Computed values

Task: estimate the OFR2 result for wurtz-stannite AgCd2GaS4.
Answer: V/N 23 Å³ per atom
Experiment gives it a volume of 23.30 Å³/atom (293 K, diffraction).

Task: estimate the hybrid DFT (HSE06) result for Pb5Ge3O11 in P3.
Answer: ΔE_f -1.4 eV/atom